Crystal  Symmetry  Case  Method  Remark  net magnetization [μB/atom]  lab value
CeBr3  P63/m  -  r2SCAN meta-GGA  -  0.25  -
BiCrCl6  C2, #5  parallel spin configuration  LDA+U  -  0.38  -
SmGd2AlN  P4/mmm, #123  -  LDA (VWN)  -  4.02  -
NbFeIr2  P4/mmm, #123  -  DFT-LDA  -  0.15  -
Ti4MoCu3  P4/mmm, #123  -  DFT-LDA  -  0.16  -
Co2AuSn  P4/mmm  -  WC  -  0.30  -
MnFeCo20Ni2  Amm2  -  HSE06 hybrid DFT  -  1.84  -
Ni7Mg  Fm-3m, #225  -  WC  -  0.40  -
U2Ni2In  P4/mbm, #127  -  GGA-PBEsol  -  0.44  -
MoP2  Pa-3, #205  -  WC  doubtful: the run may have ended in a false, metastable or unconverged electronic or spin state  0.00  -
Mn2FePd6  Fmmm, #69  under +3% shear between [100] and [010]  GGA-PBEsol  not the ground state  1.39  -
CoNi3  I4/mmm, #139  lattice parameters set to PtNi3 values  r2SCAN+rVV10  -  1.08  unstrained CoNi3 (alloy, Fm-3m): saturation moment per atom = 0.9625 μB (magnetic induction)
Fe3Pd3Mn2  Pmmm, #47  (001) biaxial strain, ε_∥ = +1.6%, ε_⊥ = 0  GGA-PBEsol  not the ground state  2.11  -
MnNiGe  P63/mmc  spins 90° spiral  HSE06 hybrid DFT  -  0.00  -
MnAu2Ga  Fm-3m, #225  -  OFR2  -  1.01  -
La6IrO12  R-3, #148  -  PBEsol+SOC  -  0.14  -
MnB4  Pnnm, #58  +2% isotropic strain within the (100) plane  r2SCAN meta-GGA  -  0.15  -
MnTiCl6  R-3  -  TASK  -  0.62  -
NdIrP  I41md, #109  -  GGA-PBEsol  -  1.06  -
Pb2CrWO6  Fm-3m, #225  +1.6% uniaxial deformation along [110], cell otherwise fixed  GGA-PBEsol  -  0.20  -
Mo2IrCo5  Amm2, #38  -  mBEEF  -  0.48  -
CoNiCu3Al5  P4mm, #99  -  vdW-DF-C09  -  0.05  -
UPt2In  I4/mmm, #139  (001) biaxial strain, ε_∥ = +3%, ε_⊥ = 0  rev-vdW-DF2  -  0.00  -
Ti2TaMoSe8  Cm, #8  -  rVV10  -  0.07  -
SrMnIrAs2  F222, #22  uniaxially strained by -0.8% along [001]  GGA-PBEsol  -  0.00  -
Fe5Co2Ni  R3m  -  r2SCAN meta-GGA  -  2.32  -
Fe2Zn3Ge  P63/mmc, #194  -  r2SCAN meta-GGA  -  0.92  -
Hf2FeIr3  Cmmm, #65  uniaxially strained by +1.5% along [001]  PBEsol+SOC  -  0.31  -
LiLa2FeO6  R-3  -0.75% uniaxial strain along [0001]  GGA-PBEsol  not the ground state  0.30  -
CoNiPd2  P-6m2, #187  -  TM  -  0.82  -
Ni3Ag2PtCu9  Cm, #8  -  GGA-PBEsol  -  0.04  -
URhIn  P-62m, #189  +1.5% isotropic strain within the (0001) plane  DFT-LDA  -  0.50  -